DFT results

Q: What does DFT-LDA give for an isolated sheet of InGaS₂ (indium gallium sulfide)?
A: The theoretical VBM–CBM gap is 1.80 eV.

Task: estimate the GGA-PBEsol result for the La-Ce-Ir compound LaCe₂Ir₉ (R3m).
Answer: theoretical VBM–CBM gap 0.00 eV

Q: What does GGA-PBEsol give for the TaSiC₂(112̄0) surface (P3m1) (t_film = 6.4 Å)?
A: The theoretical VBM–CBM gap is 0.15 eV.

Q: What does HSE06@PBE give for a sheet of SnSSe (P-3m1) (2 layers)?
A: The theoretical VBM–CBM gap is 1.45 eV.
When SnSSe (alloy, P-3m1) is measured, the band gap is 1.59 eV (nanostructure, diffuse reflectance).

Task: estimate the HSE03 result for NbVO5 (Cm).
Answer: theoretical VBM–CBM gap 2.91 eV

Q: What does GGA-PBE give for the GaPO₄(100) surface (I4̄) (t_film = 10.0 Å)?
A: The theoretical VBM–CBM gap is 3.12 eV.
As measured, bulk GaPO4 (P3121) has a band gap of 7.1 eV.

Q: What does revPBE give for the La-In-Ga compound La₂In₉Ga₃ (Cm)?
A: The theoretical VBM–CBM gap is 0.00 eV.

Task: estimate the GGA-PBEsol result for SnSiGeN₄ (Pm).
Answer: theoretical VBM–CBM gap 1.69 eV